Simulation summary

| Compound | Symmetry | Case | experiment | Functional | Remark | Result |
|---|---|---|---|---|---|---|
| gallium(III) nitride (GaN) | No. 225 | constrained to the AlN lattice | GaN (NaCl type, Fm-3m): bulk modulus = 208 GPa (bulk material, high-pressure phase, high-pressure X-ray diffraction) | r²SCAN | - | B0 439 GPa |
| Al2GaBN4 | No. 156 | - | - | PBE | - | B0 207 GPa |
| LiSbO2 | No. 99 | uniaxial strain ∥ [110]: -1.6% | - | LDA | - | average volume per atom 14 Å³ per atom |
| GaLiF4 | No. 166 | - | - | PBE | - | me* 0.60 m0 |
| Ir2CoRuSi8 | No. 99 | - | - | PBEsol | - | E_form -0.5 eV atom⁻¹ |
| willemite-II trisilicon tetranitride | - | - | Si3N4 (P63/m): Vickers hardness = 16 GPa (ceramic, 298 K, hot-pressed commercial grade, NC 132); Si3N4 (amorphous): Debye temperature = 985 K; Si3N4 (phase not stated): longitudinal speed of sound = 10607 m/s (ceramic), transverse speed of sound = 6.25 km/s (approximate) | PET-MAD-S 1.6 (machine-learned potential) | - | Vickers hardness (empirical model) 23.33 GPa; vL (polycrystal) 11.55 km s⁻¹; transverse acoustic velocity vT in polycrystalline form 6.663 km s⁻¹; θD from elastic constants 1038 K |
| Ti2TaZrSi4 | No. 25 | 9 GPa | - | PBEsol | - | density of states N(E) averaged over approximately EF ± 0.2 eV 0.511 states/eV per atom |
| PbSi5C6 | No. 156 | - | - | GFN1-xTB (tight binding) | - | B0 184 GPa |
| tantalum mononitride (TaN) | No. 194 | under biaxial strain of -4.5% in the (0001) plane | - | PBEsol | without LO-TO splitting | maximum zone-center phonon frequency (no LO-TO splitting) 649 cm-1 |
| Ta2CrN3 | Immm | - | - | LDA | doubtful: it includes the strain energy of another functional's geometry | E_form -1.3 eV atom⁻¹ |
| magnesium silicon nitride (MgSiN2) | No. 187 | - | MgSiN2 (Pna21): density = 3140 kg/m³ (ceramic, 300 K) | PBE+D3(BJ) | - | crystallographic density Dx 2.588 g/cm^3; average nearest-neighbor distance 1.860 Å; lattice constant a 3.221 Å; lattice parameter c 5.741 Å; average of the 3 shortest interatomic distances from the Mg site 1.860 Å |
| Fe2RuScO6 | No. 146 | - | - | PBEsol | - | average volume per atom 10 Å³ per atom |
| cobalt monotelluride (CoTe) | No. 194 | - | - | r²SCAN | - | density of states N(E) averaged over approximately EF ± 0.4 eV 0.762 states/eV per atom |
| CuLi2NaO2 | No. 107 | under biaxial strain of -1.5% in the (001) plane | - | PBEsol | - | lattice constant a 3.562 Å; lattice parameter c 10.74 Å; crystallographic density Dx 3.228 g/cm^3; average nearest-neighbor distance 1.930 Å; shortest center-to-vertex distance in the Cu coordination polyhedron 1.786 Å; distance from Cu to its farthest first-shell neighbor 1.822 Å |
| KF | Fm-3m | -2% uniaxial strain along [001] | - | PBE+D3(BJ) | doubtful | hole effective mass mh* harmonically averaged over directions 2.647 m0 |
| Au2Mn | No. 139 | - | - | PBEsol | - | average volume per atom 16 Å³ per atom |
| ordered ScGa0.5Al0.5O3 | No. 146 | - | - | MACE-MPA-0+D3(BJ) (machine-learned potential) | - | E_form -3.2 eV atom⁻¹ |
| Sn2HfN4 | No. 6 | - | - | r²SCAN | - | calculated minimum direct band gap 1.005 eV |
| ordered PtCoGe0.5Si1.5 | No. 6 | - | - | SevenNet-0 (machine-learned potential) | - | E_form -0.6 eV atom⁻¹ |
| Cd2CaP2 | No. 164 | - | volume = 22.28 Å³/atom (diffraction) | PET-OMAD-S (machine-learned potential) | - | average volume per atom 22 Å³ per atom |
| VSnSeTe3 | No. 156 | - | - | LDA | - | net magnetic moment μ 0.1 μ_B/atom |
| K3NaCrCl6 | R-3m | at 8 GPa | - | LDA | - | net magnetic moment μ 0.4 μ_B/atom |
| CeLaTa2Se2 | P4mm | - | - | r²SCAN | - | density of states N(E) averaged over approximately EF ± 0.2 eV 1.197 states/eV per atom |
| In3GaAlP5 | Cm | - | - | PBE | - | crystallographic density Dx 4.119 g/cm^3; average nearest-neighbor distance 2.439 Å; lattice constant a 13.54 Å; unit-cell edge length b 4.083 Å; lattice parameter c 9.989 Å; lattice angle β of the conventional cell 119.5 ° |
| AlAg | R-3m | - | - | PBE | - | average volume per atom 17 Å³ per atom |
| tungsten(IV) selenide (WSe2) | - | atomically thin sheet, +6% in-plane uniaxial strain perpendicular to the shortest lattice vector | - | PBEsol | - | lattice constant a 3.201 Å; unit-cell edge length b 6.229 Å; average nearest-neighbor distance 2.534 Å; z_max − z_min of the atomic positions 3.719 Å; shortest center-to-vertex distance in the W coordination polyhedron 2.498 Å; distance from W to its farthest first-shell neighbor 2.848 Å |
| titanium mononitride (TiN) | - | - | bulk modulus = 325 GPa (cubic) | optB88-vdW | - | B0 283 GPa |
| HfWMo2N4 | P2/m | +0.5% biaxial strain in the (100) plane | - | PBE | - | density of states N(E) averaged over approximately EF ± 0.2 eV 0.447 states/eV per atom; strain-induced change in total energy 1.053 meV atom⁻¹; direction-averaged in-plane stress σip (positive for tension) 3.373 GPa |
| germanium(IV) sulfide (GeS2) | No. 137 | - | a = 3.469, c = 10.975 Å (powder, Rietveld refinement); GeS2 (β (low-temperature form)): density = 2.99 g/cm³ | PBE+D3(BJ) | - | crystallographic density Dx 3.461 g/cm^3; average nearest-neighbor distance 2.253 Å; lattice constant a 3.488 Å; lattice parameter c 10.79 Å; minimum Ge–neighbor distance d_min 2.253 Å |
| antifluorite dimagnesium stannide | - | - | volume = 25.80 Å³/atom (diffraction) | PBEsol | - | average volume per atom 26 Å³ per atom |
| strontium hafnium oxide (SrHfO3) | No. 127 | under biaxial strain of -4.5% in the (110) plane | - | PET-OMAD-S (machine-learned potential) | - | average volume per atom 13 Å³ per atom |
| Ge2Si | No. 225 | constrained to the Ni2Si lattice | - | PBEsol | - | density of states N(E) averaged over approximately EF ± 0.2 eV 0.356 states/eV per atom; average Fermi velocity 14.70 10⁵ m/s |